YNi$_3$Al$_4$O$_{12}$ (Im$\bar{3}$, cubic); DFT (r2SCAN); net spin moment: 0.15 μB/atom
Pb$_2$HfO$_4$ (I4/mmm, tetragonal); DFT (r2SCAN); D$_{calc}$: 9.41 g/cm3; energy relative to the most stable decomposition products: 114 meV per atom; cohesive energy (E$_{coh}$): 5.57 eV per atom
Mn$_3$Os$_4$Si (Im$\bar{3}$m, cubic), (110)-oriented surface, slab: large; RPBE; RPBE-calculated nitrogen adsorption energy ΔE_N*: -0.97 eV; RPBE-calculated oxygen adsorption energy ΔE_O*: -0.74 eV; DFT-RPBE ΔΔE_ads(N − O): -0.23 eV
CaAl$_2$GeO$_6$ (P$\bar{1}$, triclinic); DFT (r2SCAN); K$_0$: 142 GPa
AuGa$_{15}$As$_{15}$I (Pm, monoclinic); r2SCANh; ΔE$_f$: -0.41 eV per atom
ordered Hg$_{0.5}$Cd$_{0.5}$Te$_{0.25}$Se$_{0.75}$ (C2, monoclinic); hybrid DFT (HSE06); computed lowest direct bandgap: 0.65 eV; computed E$_g$ (with SOC): 0.48 eV
VW (Fd$\bar{3}$m, cubic); DFT (r2SCAN); rigidity modulus: 65 GPa; elastic modulus: 179 GPa
Gd$_6$O(CO$_3$)$_6$(OH)$_4$ (P3, trigonal); PBEsol ΔSCF, scaled to measurement; est. first 4f-to-5d transition energy of Ce(III) in absorption: 3.64 eV
AcAu$_2$ (P6/mmm, hexagonal), (10$\bar{1}$1)-oriented surface; r2SCAN+rVV10; surface energy: 0.99 J/m^2
LiMg$_2$CdAlS$_5$ (C2, monoclinic), (041)-oriented surface; r2SCAN+rVV10; surface energy: 0.78 J/m^2
La3Nb4C5 (Immm); DFT (r2SCAN); computed band gap E$_g$: 0.00 eV
Pt$_2$GaO$_6$ (P4$_2$/mnm, tetragonal), (100)-oriented surface; DFT-PBEsol; E$_{vac}$ − E$_F$: 6.86 eV
Th$_2$CSe (R$\bar{3}$m, rhombohedral); r2SCAN+rVV10; mean atomic volume: 22.6 A^3/atom
Na$_3$NbSe$_4$ (Fdd2, orthorhombic); r2SCAN+rVV10; net spin moment: 0.00 μB/atom
Zn$_2$Ga$_2$O$_5$ (P6$_3$/mmc, hexagonal); DFT (r2SCAN); net spin moment: 0.00 μB/atom
AlTi2TaN4 (P63/mmc); DFT-PBEsol; D$_{calc}$: 7.95 g/cm3; energy relative to the most stable decomposition products: 123 meV per atom; DOS at the Fermi level: 0.58 per eV per atom